Calculated properties

Within r2SCAN, tetragonal Y₅N₆ [I4/mmm] is found to have a formation energy of -1.6 eV per atom. monoclinic Ag₈AuTa₇F₄₈ [C2/m] was studied in r2SCAN, where its density equals 5.82 g/cm³, its energy above competing phases equals 5 meV/atom and its cohesive energy equals 4.66 eV/atom. Within r2SCAN, a (001) slab of tetragonal Ba₃Lu₂O₅Cl₂ [I4/mmm] is found to have a surface energy of 0.2 J/m². monoclinic MoOsIrPt [P2/m] was studied in LDA, where its shear modulus equals 183 GPa and its Young's modulus equals 471 GPa. Within r2SCAN, hexagonal CsBa₁₁La₄Au₂₄Zn₈ [P6/mmm] is found to have a calculated band gap of 0.0 eV. Within r2SCAN, a (111) slab of monoclinic Ca₃Sc₄O₉ [C2/m] is found to have a surface energy of 1.5 J/m². Within HSEsol, rhombohedral Ca₂OS [R3̄m] is found to have a calculated band gap of 3.2 eV. Within HSE06, SrScAlO4 [Pnma] is found to have a net magnetic moment of 0.0 μB per atom. Within vdW-DF3-opt2, rhombohedral Ba₂Pb₂As₂O [R3̄m] is found to have a calculated band gap of a free layer of 1.31 eV. Within HSE06, triclinic Pb₆Y₂HfSn₂Te₁₃ [P1̄] is found to have a calculated least direct gap of 1.42 eV. Na2TlInSeS3 [R3m] was studied in r2SCAN, where its volume equals 22 Å³ per atom. rhombohedral Pt₄Bi₃Sb₅ [R3] was studied in r2SCAN, where its formation energy equals -0.4 eV per atom. Within r2SCAN+rVV10, trigonal In₄ZrSe₆ [P3̄m1] is found to have a net magnetic moment of 0.0 μB per atom. cubic LaAg₃Al₄O₁₂ [Im3̄] was studied in r2SCAN, where its net magnetic moment equals 0.0 μB per atom. Within r2SCAN, La3BiO6 [R-3] is found to have a volume of 18 Å³ per atom. rhombohedral AgZrS₂ [R3m] (no spin) was studied in r2SCAN, where its formation energy equals -1.2 eV per atom. Within r2SCAN, trigonal Cr₂ZrC₆Te₄ [P3̄m1] is found to have a bulk modulus of 49 GPa. Within r2SCAN+U, monoclinic Mg₅FeO₆ [C2/m] is found to have a net magnetic moment of 0.0 μB per atom. Within PBEsol, hexagonal ScGe [P6₃/mmc] is found to have a density of 4.77 g/cm³, an energy above competing phases of 131 meV/atom and a states at Fermi level of 0.50 per eV per atom. rhombohedral Au₃Ti₆N₄ [R3m] was studied in r2SCAN, where its density equals 9.57 g/cm³, its energy above competing phases equals 82 meV/atom, its cohesive energy equals 5.74 eV/atom and its states at Fermi level equals 0.43 per eV per atom. Within r2SCAN+rVV10, tetragonal Cu₂CdGeO₄ [I4̄2m] is found to have a calculated band gap of 0.0 eV. Within r2SCAN, AgNiO2 [Cm] is found to have a volume of 12 Å³ per atom. When AgNiO2 (R-3m) is measured, the volume is 11.45 Å³/atom (diffraction). Within r2SCAN, TaW4C5 [Amm2] is found to have a volume of 11 Å³ per atom. Within r2SCAN, rhombohedral Ti₂Cu₂P₃ [R3̄m] is found to have a formation energy of -0.8 eV per atom. trigonal Nb₁₀Ge₇ [P3̄1m] was studied in r2SCAN, where its density equals 8.39 g/cm³, its energy above competing phases equals 8 meV/atom, its cohesive energy equals 5.90 eV/atom and its states at Fermi level equals 0.57 per eV per atom. cubic Ti₃Sn [Fm3̄m] was studied in r2SCAN, where its volume equals 18 Å³ per atom. The (001) surface of Sr3Al2N4 [Pnna] was studied in r2SCAN, where its surface energy equals 0.9 J/m². ThPt2In [P63/mmc] was studied in r2SCAN, where its bulk modulus equals 145 GPa. hexagonal NaBeP [P6₃/mmc] was studied in the study of doping limits (r2SCAN+rVV10, against HSE06's band edges), where its p-type doping limit above the valence-band top equals -0.38 eV and its n-type doping limit below the conduction-band bottom equals -0.60 eV. triclinic LiGaSiTeS₃ [P1] was studied in HSE06, where its calculated least direct gap equals 3.61 eV and its calculated band gap with spin-orbit coupling equals 3.38 eV. Within r2SCAN+D4, a (100) slab of monoclinic GeSeS [Pc] is found to have a surface energy of 0.1 J/m². Within r2SCAN, the (103) surface of MgCd2ZnTe4 [I-4] is found to have a surface energy of 0.4 J/m².